## MgBi$_2$O$_5$ (#14)
HSE06 results
computed smallest valence-to-conduction band separation at the same k-point: 2.25 eV
computed band gap with SOC: 2.04 eV
computed minimum direct band gap with spin-orbit coupling: 2.24 eV

## Zr$_2$ZnBaN$_4$ (#63)
r2SCAN results
computed smallest valence-to-conduction band separation at the same k-point: 0.99 eV

## W$_2$VTlO$_8$ (#164)
HSE06 results
computed smallest valence-to-conduction band separation at the same k-point: 2.97 eV
computed band gap with SOC: 2.97 eV

## IF7 (Aea2)
HSE06 results
computed smallest valence-to-conduction band separation at the same k-point: 4.33 eV
computed band gap with SOC: 4.25 eV
computed minimum direct band gap with spin-orbit coupling: 4.34 eV

## Cs$_3$HClF (#11)
HSE06 results
computed smallest valence-to-conduction band separation at the same k-point: 4.35 eV
computed band gap with SOC: 4.27 eV

## TlSbC$_2$O$_6$ (#15)
HSE06 results
computed smallest valence-to-conduction band separation at the same k-point: 4.48 eV
computed band gap with SOC: 4.22 eV
computed minimum direct band gap with spin-orbit coupling: 4.29 eV

## Sc$_2$O$_3$ (scandium sesquioxide) (#148)
HSE06 results
computed smallest valence-to-conduction band separation at the same k-point: 5.96 eV
computed band gap with SOC: 5.90 eV
measured: Sc2O3 (Ia-3): band gap = 6.3 eV; Sc2O3 (cubic, Ia-3): band gap = 6.0 eV

## UTlNaF$_6$ (#163)
HSE06 results
computed smallest valence-to-conduction band separation at the same k-point: 3.54 eV

## CuBaBSe$_3$ (#12)
HSE06 results
computed smallest valence-to-conduction band separation at the same k-point: 1.60 eV
computed band gap with SOC: 1.59 eV

## Ga$_2$GdCeI$_2$ (#156)
HSE06 results
computed smallest valence-to-conduction band separation at the same k-point: 0.42 eV

## SnHoRbI$_6$ (#149)
HSE06 results
remark: 4f levels left out
computed smallest valence-to-conduction band separation at the same k-point: 3.55 eV
computed band gap with SOC: 3.29 eV
computed minimum direct band gap with spin-orbit coupling: 3.29 eV

## Fe$_3$TiSi$_2$ (#164)
r2SCAN results
computed smallest valence-to-conduction band separation at the same k-point: 0.38 eV

## Li3NdSe3 (R-3)
HSE06 results
remark: 4f levels left out
computed smallest valence-to-conduction band separation at the same k-point: 3.55 eV

## Rb7NaGe8 (Pa-3)
r2SCAN results
computed smallest valence-to-conduction band separation at the same k-point: 1.80 eV

## Ca$_3$H$_5$Cl (#63)
HSE06 results
computed smallest valence-to-conduction band separation at the same k-point: 3.28 eV
computed band gap with SOC: 2.97 eV

## alpha-LiNH2 (I-4)
GW (G0W0@r2SCAN) results
computed smallest valence-to-conduction band separation at the same k-point: 6.82 eV
spectral weight of the quasiparticle peak at the VBM: 0.80
renormalisation factor Z at the conduction-band minimum: 0.85